tetragonal CsSc6Fe2Os2Te2 in P4/mmm by r²SCAN → V/N 24.1 Å3/atom
tetragonal Cu2Cd3Ge2S8 (1 0 1) surface in P-4, same orientation, cut at a different position by r²SCAN → surface energy 0.45 J/m2
cubic Cu3AsS4 in P-43m by HSE → computed Eg 0.13 eV [experimental value: Cu3AsS4 (Pmn21): band gap = 1.24 eV]
monoclinic Ag3TaO4 in C2/c by r²SCAN → V/N 13.9 Å3/atom
rhombohedral Sc2NiBi2 (01-15) surface in R3m, non-spin-polarized by r2SCAN+rVV10 → surface energy 1.21 J/m2
monoclinic La7O7(O3)(O2)3 in Cm by r²SCAN (remark: the magnetic order is undecided) → largest local moment 0.28 Bohr magnetons, μ0M 0.03 T, magnetic energy difference ΔE = E_other − EFM (lowest-energy other order) 0.0 meV per magnetic atom
monoclinic Ba15Sc16Ir4O45 in C2/m by r²SCAN → V/N 14.2 Å3/atom
orthorhombic GaAlTe2 in Cmc21, non-spin-polarized by r2SCAN+rVV10 → V/N 31.1 Å3/atom
tetragonal GdZn8In14AlSn8Sb32 in P-4 by HSE → computed Eg 0.57 eV
CuHg2Be2GaTe6 in P2221 by HSE06 with spin-orbit coupling → computed Eg 1.21 eV
Cu6Al19S32 in P-42m by r²SCAN → E_form -1.11 eV per atom
orthorhombic SrGa2O4 in Pnma by G0W0 with spin-orbit coupling → computed Eg 5.22 eV [experimental value: SrGa2O4 (phase not stated): optical gap = 4.7 eV (optical absorption)]
rhombohedral CsRbNi18In16Sb4 in R3m by r2SCAN+rVV10 → V/N 18.9 Å3/atom
Cs2Ge2Si2O9 in P-3 by r²SCAN → V/N 19.0 Å3/atom
Nd2MgHfO6 in P21/c by r²SCAN → incompressibility 159 GPa
WTe3O12 in P-1 by r2SCANh → V/N 11.7 Å3/atom
Rb2Zn3O4 in C2/c, (20-1) surface by r²SCAN → surface energy 0.59 J/m2
tetragonal Sr16PdTi7O32 in P4/mmm by r2SCANh → V/N 13.5 Å3/atom
monoclinic Rb2GdScO4 in P2/m by HSE → E_form -2.69 eV per atom
Ba2ZrTeO6 in R3m by r²SCAN → E_form -2.70 eV per atom
Ti6Ru3ZnAl2 in I4/mmm by r²SCAN → density 6.51 g/cm^3, signed distance to the hull of all other phases (positive above) 141 meV per atom, cohesive energy (E_coh) 5.11 eV per atom, density of states at the Fermi level 0.69 per eV per atom
tetragonal ZnBe4Te5 in I-4 by r²SCAN → V/N 23.7 Å3/atom
cubic CsYAl4CTe6 in F-43m by r2SCAN+rVV10 → computed Eg 0.42 eV
CrVO4-type TiSiO4 (1 1 2) surface by r²SCAN → E_vac − E_VBM 7.36 eV